Simulation summary

cubic cesium lead trichloride [Pm-3m, cubic] | vdW-DF2 | cell volume per atom 39 Å³/atom; vs experiment: volume = 35.22 Å³/atom (diffraction)
bismuth [C2/m, monoclinic] | PBEsol (remark: doubtful) | cell volume per atom 32 Å³/atom; vs experiment: Bi (R-3m): volume = 35.38 Å³/atom (diffraction)
ordered CoGe0.25Si0.75 [R3, rhombohedral], +3.38% shear deformation between [11-20] and [0001] | PBE | average nearest-neighbor distance ⟨dNN⟩ 2.323 Å | shortest Co nearest-neighbour distance 2.306 Å | maximum first-shell Co–neighbour separation r_max 2.845 Å
Al3As2Sb [Cm], on the lattice of Ga3As2Sb | PBE | CBM effective mass 0.09 mₑ
γ-copper iodide [F-43m, cubic] | PBEsol | lattice parameter a 5.943 Å | crystal density 6.027 g/cm³ | average nearest-neighbor distance ⟨dNN⟩ 2.573 Å; vs experiment: a = 6.04 Å (cF8), density = 5.68 g/cm³ (marshite, measured specific gravity)
ordered InSe0.5S0.5 [P-3m1, trigonal], -1.5% (0001) biaxial strain | PBE+D3(BJ) | elastic strain energy 3.377 meV/atom | average in-plane stress (tensile positive) -1.300 GPa
Co2AgAl2 [I4/mmm, tetragonal] | PBE | spin polarization ratio near the Fermi energy -51.29 % | highest spin magnetic moment among all atomic sites 1.185 μB
ordered Si0.5Sn0.5 [Cm, monoclinic], +2% (001) biaxial strain | PBE | cell volume per atom 29 Å³/atom
MnFe2Ni3 [Pmmm, orthorhombic], (100) in-plane biaxial strain of +1.5%, no out-of-plane cell relaxation | PBEsol | average nearest-neighbor distance ⟨dNN⟩ 2.448 Å | shortest Mn nearest-neighbour distance 2.450 Å | maximum first-shell Mn–neighbour separation r_max 2.520 Å
TaW3 [Pm-3n], -1% biaxial strain in the (110) plane | PBEsol | DOS within ~0.2 eV of EF 0.650 states/eV per atom | elastic strain energy 4.363 meV/atom | average in-plane stress (tensile positive) -4.260 GPa
CdZnHf2O6 [R3, rhombohedral] | WC | calculated minimum vertical band gap 3.496 eV
WCu5 [R-3c] | r2SCAN | crystal density 11.23 g/cm³ | average nearest-neighbor distance ⟨dNN⟩ 2.560 Å | lattice parameter a 4.477 Å | length of lattice vector c 25.64 Å | mean W-site bond distance (CN = 12) 2.599 Å